First-principles data

## CoNiInSb [Pmma], -1.5% biaxial strain in the (100) plane
DFT (PBEsol) results
lattice constant a: 5.087 Å
lattice constant b: 3.890 Å
lattice constant c: 6.693 Å
density: 8.882 g/cm³
mean distance to the nearest neighbour: 2.542 Å
shortest distance from Ni to its first shell of neighbours: 2.544 Å

## ZnCdCs4Ge2 [C2/m], +1.5% (001) biaxial strain
PET-OMAD-S (machine-learned potential) results
energy relative to the unstrained cell: 1.318 meV/atom
mean in-plane stress, positive in tension: 0.364 GPa

## TiCr2CdO6 [R3]
DFT (r2SCAN) results
net moment: 0.60 μB per atom

## C10H4Cl5NO2S [P-1], ε = -3% along [001], all other strain components zero
r2SCAN+D3(BJ) results
mean distance to the nearest neighbour: 1.342 Å
shortest distance from S to its first shell of neighbours: 1.731 Å
longest distance from S to its first shell of neighbours: 1.774 Å

## AlGaCu2Se4 [C2]
DFT-LDA results
remark: doubtful: it includes the strain energy of another functional's geometry
energy relative to the I-42m order: -9.792 meV/atom

## Mo2Lu2C3 [C2/m], -0.75% (001) biaxial strain
DFT (PBEsol) results
volume: 13.6 Å³ per atom

## PbSi4O9 [P-6c2]
hybrid DFT (HSE06) results
calculated smallest direct gap: 5.106 eV

## Sn2CuNi8Pd [P3m1]
MACE-MPA-0 (machine-learned potential) results
volume: 12.8 Å³ per atom

## ZrS [P4/nmm], +3% biaxial strain in the (110) plane, other dimensions held
DFT-LDA results
calculated band gap: 0.00 eV
experiment: unstrained ZrS (NaCl type, Fm-3m): band gap = 0 eV (a metal, no gap)

## MoCl3 [Pm-3m], 1.5 GPa
DFT (r2SCAN) results
lattice constant a: 4.739 Å
density: 3.156 g/cm³
mean distance to the nearest neighbour: 2.370 Å
shortest distance from Mo to its first shell of neighbours: 2.370 Å
longest distance from Mo to its first shell of neighbours: 2.370 Å
change in volume: -2.220 %
experiment: MoCl3 (α, C2/m) at ambient pressure: density = 3.74 g/cm³

## Al3Ga3N5P [Pmm2], -0.5% uniaxial deformation along [010]
r2SCAN-L results
remark: doubtful: the average over energy may be far from the value at the Fermi level itself, and can even change the other way
density of states within about 0.4 eV of the Fermi level: 0.034 states/eV per atom

## In2IrBa [Cmcm], -1% (001) biaxial strain
DFT (r2SCAN) results
density of states within about 0.2 eV of the Fermi level: 0.468 states/eV per atom

## Mn2Pt3Pd3 [P1], on the lattice of Mn2Pt3Ni3
DFT (r2SCAN) results
net moment: 0.00 μB per atom

## Na3Cs3Sb2 [P3m1]
PBE0 results
calculated smallest direct gap: 1.222 eV

## HfWO5 [Pm], -1% biaxial strain in the (001) plane
HSE06@PBE results
calculated smallest direct gap: 3.363 eV

## Hf3Sc2YN6 [C2/m], +3% (010) biaxial strain
BEEF-vdW results
density of states within about 0.4 eV of the Fermi level: 0.262 states/eV per atom

## Mg2Ag3Cd3 [P-6m2], -0.8% uniaxial strain along [1-100]
DFT (PBEsol) results
volume: 18.3 Å³ per atom

## C2N2O6S2 [C2/c], 6 GPa
r2SCAN+D3(BJ) results
remark: without LO-TO splitting
top optical phonon: 1744 cm⁻¹

## C4H6N2Te4 [P-1], 1 GPa
HSE06+D3 results
calculated band gap: 1.32 eV

## Cu3Mg2SbO6 [R-3c]
hybrid DFT (HSE06) results
calculated smallest direct gap: 2.501 eV

## SnSr3S [Pm-3m]
CAM-B3LYP results
volume: 35.9 Å³ per atom

## Ti3La4O12 [R-3], -2% (11-20) biaxial strain
PET-MAD-S 1.6+D3(BJ) (machine-learned potential) results
volume: 11.8 Å³ per atom
experiment: unstrained Ti3La4O12 (R-3): volume = 12.33 Å³/atom (diffraction)

## Hf3PdCoSi4 [Cm]
DFT (r2SCAN) results
lattice constant a: 9.716 Å
lattice constant b: 3.971 Å
lattice constant c: 7.708 Å
density: 9.661 g/cm³
mean distance to the nearest neighbour: 2.431 Å
β of the conventional cell: 110.0 °

## Hf2CrMoN2 [Amm2]
hybrid DFT (HSE06) results
calculated band gap: 0.00 eV

## Hg2Cd2SeTe3 [P1]
DFT (r2SCAN) results
calculated band gap: 0.00 eV

## Cr2V5Hf [I4/mmm]
hybrid DFT (HSE06) results
calculated band gap: 0.00 eV

## Cr2Ti2C3N [R-3m]
MACE-MPA-0 (machine-learned potential) results
lowest optical phonon at the zone centre (negative if imaginary): 67.52 cm⁻¹

## PbNi9Fe2 [P4/mmm]
hybrid DFT (HSE06) results
net moment: 1.13 μB per atom

## PbCa2Cl6 [P-31m], +0.75% (0001) biaxial strain
vdW-DF-cx results
energy relative to the unstrained cell: 0.456 meV/atom
mean in-plane stress, positive in tension: 0.335 GPa

## Hf6CSb [R-3]
optB88-vdW results
density of states within about 0.2 eV of the Fermi level: 0.486 states/eV per atom

## D022 Al3Nb, +2% (110) biaxial strain
DFT (r2SCAN) results
lattice constant a: 3.864 Å
lattice constant c: 8.749 Å
density: 4.422 g/cm³
mean distance to the nearest neighbour: 2.698 Å
shortest distance from Al to its first shell of neighbours: 2.698 Å
longest distance from Al to its first shell of neighbours: 2.918 Å
experiment: unstrained Al3Nb (D0_22, I4/mmm): a = 3.832, c = 8.597 Å (polycrystal, about 0.9 at.% Ni dissolved, X-ray diffraction); unstrained Al3Nb (tetragonal, I4/mmm): density = 4.46 g/cm³ (theoretical density)

## Hf2Fe6B [Fm-3m]
vdW-DF2 results
net moment: 0.55 μB per atom